DFT results

| Formula | Space group | Case | Method | Volume [Å³ per atom] | lab value |
|---|---|---|---|---|---|
| NiSi2 | Cmce | - | r²SCAN | 12.6 | NiSi2 (Fm-3m): volume = 13.17 Å³/atom (diffraction) |
| ceria (CeO2) | - | - | PET-OMat-S+D3(BJ) (machine-learned potential) | 13.4 | volume = 13.18 Å³/atom (298 K, diffraction) |
| Mg5Pd | P4/mmm | - | MACE-MPA-0 (machine-learned potential) | 20.5 | - |
| HfTa2C2 | Immm | - | WC | 13.6 | - |
| Sn7Ge3PbSi | P3m1 | at 1.5 GPa | PBEsol | 30.0 | - |
| Sn2S2SeTe | P3m1, trigonal | - | optB88-vdW | 27.0 | - |
| Zn3GaAlS6 | R3m | - | BEEF-vdW | 20.3 | - |
| Zr7Cr | Cmmm, orthorhombic | - | SevenNet-0 (machine-learned potential) | 22.1 | - |
| LiBa2CuBi2 | P-6m2 | - | r²SCAN | 31.9 | - |
| CO2 | R-3c | - | HSE06+D3(BJ) | 15.5 | CO2 (Pa-3): volume = 14.82 Å³/atom (150 K, diffraction) |
| BeHF | I212121, orthorhombic | - | r²SCAN+D3(BJ) | 9.9 | - |
| Zr2MoCu | P4/mmm | - | PBEsol | 17.5 | - |
| HfGeO4 | P-421m | - | r²SCAN | 10.9 | HfGeO4 (I41/a): volume = 10.34 Å³/atom (diffraction) |
| MgHfZrAg | P4mm | - | mBEEF | 20.6 | - |
| In2Al2As3Sb | R3m, rhombohedral | +2% strain applied along the [1-100] axis | HISS | 26.9 | - |
| La2ZnIn3 | Cm, monoclinic | - | r²SCAN | 27.1 | - |